Calculated properties

KBrO3 (R3m), compare: mixture by RPBE => volume in RPBE 21.91 Å³ per atom, formation energy in RPBE -0.517 eV per atom; vs experimental value: volume = 16.95 Å³/atom (diffraction), formation enthalpy = -360.2 kJ/mol (298 K)
Dy3BiGe3S12 (R3c), compare: mixture by RPBE (remark: 4f levels left out) => volume in RPBE 23.51 Å³ per atom, formation energy in RPBE -0.912 eV per atom
tetragonal YC2 (I4/mmm), compare: mixture by RPBE => volume in RPBE 14.33 Å³ per atom, formation energy in RPBE -0.192 eV per atom; vs experimental value: volume = 13.95 Å³/atom (diffraction), formation enthalpy = -91 kJ/mol (Knudsen effusion mass spectrometry at 2270-2550 K)
ZnAl2 (Pnma), compare: mixture by RPBE => volume in RPBE 16.58 Å³ per atom, formation energy in RPBE 0.031 eV per atom
SrTl3 (Pm-3m), compare: mixture by RPBE => volume in RPBE 33.59 Å³ per atom, formation energy in RPBE -0.218 eV per atom
LaRu2P2 (I4/mmm), compare: elements by RPBE => volume in RPBE 18.19 Å³ per atom, formation energy in RPBE -1.018 eV per atom
TcAs (Pnma), compare: mixture by RPBE => volume in RPBE 15.74 Å³ per atom, formation energy in RPBE -0.125 eV per atom
B2 CaPd, compare: elements by RPBE => volume in RPBE 23.21 Å³ per atom, formation energy in RPBE -0.651 eV per atom
CuZr3Te6 (P31m), compare: mixture by RPBE => volume in RPBE 40.01 Å³ per atom, formation energy in RPBE -0.780 eV per atom
KCu2Se2 (I4/mmm), compare: unasked by RPBE => volume in RPBE 23.51 Å³ per atom, formation energy in RPBE -0.494 eV per atom; vs experimental value: KCu2Se2 (Fmmm): volume = 21.91 Å³/atom (diffraction)